RuInGa2 (P2_1/c), temperature: 300, carriers: holes, doping: 19
functional: phonons at Γ and the response to a field (r²SCAN+rVV10)
static permittivity, as AMSET was given it: 32.3
polar phonon's effective energy: 28 meV

LiTl2GaF6 (Fm-3m)
functional: DFT (r2SCAN)
formation energy: -2.61 eV per atom

ZrTiO4 (I4_1/amd)
functional: r²SCAN+U
highest vibration at Γ, without the longitudinal shift: 911 cm⁻¹
share of the strongest infrared line in the strength of all: 46 %
strength of the strongest infrared line: 3935 km/mol per formula unit
strength per volume of all the infrared lines: 114.55 km/mol per Å³
frequency of the strongest infrared line: 674 cm⁻¹
experiment: ZrTiO4 (alloy, Pbcn): highest zone-centre phonon = 799 cm⁻¹ (Raman spectroscopy)

Ca2TaN3 (Cmc2_1)
functional: DFT (r2SCAN)
shear modulus: 41 GPa
Young's modulus: 107 GPa

CdTe2 (R-3m)
functional: r²SCAN+rVV10
density: 5.98 g/cm³
energy above competing phases: 162 meV/atom
cohesive energy: 2.30 eV/atom
states at Fermi level: 0.18 per eV per atom

Be2AlPN4 (Pc)
functional: hybrid DFT (HSE06)
formation energy: -1.21 eV per atom

LaZn3Sb3 (R-3)
functional: HSEsol
theoretical band gap: 0.49 eV

Au4SiSe4 (I-42m)
functional: the RPA on the rivals' mixture (on r²SCAN's orbitals)
energy above the rivals' mixture by the RPA: 55 meV per atom

NaYSnTe3 (Imm2), temperature: 600, bands: hse06, carriers: holes, doping: 19
functional: AMSET without the carriers' screening of phonons (r²SCAN's bands fitted to HSE06's, with spin-orbit coupling)
mobility of holes at 600 K by AMSET: 20 cm²/(V s)
mobility of holes at 600 K by AMSET along the second-best axis: 9 cm²/(V s)
share of polar phonons in the pure crystal's scattering of holes at 600 K: 96 %
rate at which polar phonons scatter holes in the pure crystal at 600 K: 220.2 per ps
mobility with 10¹⁹ holes per cm³ at 600 K by AMSET: 19 cm²/(V s)
conductivity with 10¹⁹ holes per cm³ at 600 K by AMSET: 30 S/cm

Mg2Hg2Te3I2 (P-3m1)
functional: r²SCAN+rVV10
remark: without spin-orbit coupling
theoretical band gap: 0.00 eV

Al3BS2 (P6_3/mmc)
functional: hybrid DFT (HSE06)
volume: 19.6 Å³ per atom

AcCrO3 (Pm-3m)
functional: DFT (PBEsol)
net magnetic moment: 0.00 μB per atom

BaY4Ge3Si2O17 (P2_1/m)
functional: hybrid DFT (HSE06)
formation energy: -2.93 eV per atom

YAg3OBr3Cl (P4/nmm)
functional: DFT (r2SCAN)
volume: 22.5 Å³ per atom

BaTe2O6(010) surface (Cmcm)
functional: r²SCAN+rVV10
surface energy: 0.89 J/m²

NiGeO3 (C2/c), temperature: 300
functional: Boltzmann equation in PET-OMat, on a structure that the potential relaxed and DFT didn't
share of the lattice thermal conductivity that is tunnelling between modes at 300 K by the Boltzmann equation in a learned potential: 3.80 %
share of the heat-carrying phonons' scattering that is by four-phonon collisions at 300 K by the Boltzmann equation in a learned potential: 3.7 %
free path beyond which half of the heat is carried at 300 K by the Boltzmann equation in a learned potential: 57.5 nm
lattice thermal conductivity along a at 300 K by the Boltzmann equation in a learned potential: 8.54 W/(m K)
lattice thermal conductivity along b at 300 K by the Boltzmann equation in a learned potential: 8.42 W/(m K)
lattice thermal conductivity along c at 300 K by the Boltzmann equation in a learned potential: 13.19 W/(m K)

Co3Ni12Ga (Im-3m)
functional: DFT (r2SCAN)
largest atomic moment: 2.08 μB
magnetisation: 0.94 T
size of the spin polarisation at Fermi level: 68 %
lead of parallel spins over the best other order: 33 meV per magnetic atom

spinel ZnCo2O4
functional: r²SCAN+U+rVV10
density: 6.30 g/cm³
energy above competing phases: -51 meV/atom

KCoMn2O6 (P-31m)
functional: harmonic phonons (r²SCAN+U, with PBEsol+U's Born charges)
lowest optical phonon at Γ (negative if imaginary) by r2SCAN+U: 73 cm⁻¹
highest phonon at Γ without the LO shift by r2SCAN+U: 651 cm⁻¹
lowest phonon among the waves that double the cell (negative if imaginary) by r2SCAN+U: 27 cm⁻¹
most imaginary phonon (negative, or 0 if there is none) by r2SCAN+U: 0 cm⁻¹
top of the phonon spectrum by r2SCAN+U: 682 cm⁻¹
mean phonon frequency by r2SCAN+U: 417 cm⁻¹

NaAlBiSb3 (Pnma), temperature: 600, bands: hse06, carriers: holes, doping: 19
functional: AMSET without the carriers' screening of phonons (r²SCAN's bands fitted to HSE06's, with spin-orbit coupling)
Seebeck coefficient with 10¹⁹ holes per cm³ at 600 K by AMSET: 228 μV/K
peak power factor with holes at 600 K by AMSET: 9.8 μW/(cm K²)
peak power factor with holes at 600 K by AMSET along the best axis: 16.9 μW/(cm K²)
ratio of the best axis's peak power factor with holes at 600 K by AMSET to the worst axis's at that doping: 24.6
peak figure of merit with holes at 600 K for an assumed lattice: 0.44

Sb6Te2Se (P-3m1), temperature: 300
functional: r²SCAN+rVV10
remark: without scattering by electrons; metallic, and in good metals electrons carry most of the heat; the lattice part leaves out scattering by electrons, so may be too high
lattice thermal conductivity in r2SCAN with dispersion forces at 300 K in the best direction: 5.4 W/(m K)
mean lattice thermal conductivity with one isotope of each element at 300 K by the Boltzmann equation in r2SCAN: 3.77 W/(m K)
lattice thermal conductivity along a at 300 K by the Boltzmann equation in r2SCAN: 5.40 W/(m K)
lattice thermal conductivity along b at 300 K by the Boltzmann equation in r2SCAN: 5.40 W/(m K)
lattice thermal conductivity along c at 300 K by the Boltzmann equation in r2SCAN: 0.37 W/(m K)

TiTaV2O5N (P1)
functional: r²SCAN+U
net magnetic moment: 0.00 μB per atom

BaOsIrP2 (I-4m2)
functional: DFT (r2SCAN)
density: 9.58 g/cm³
energy above competing phases: -26 meV/atom
cohesive energy: 5.75 eV/atom
states at Fermi level: 0.34 per eV per atom

Cu3Be2B6O14 (P-43m)
functional: r²SCAN+U, with HSE06's ε∞
static dielectric constant: 13.2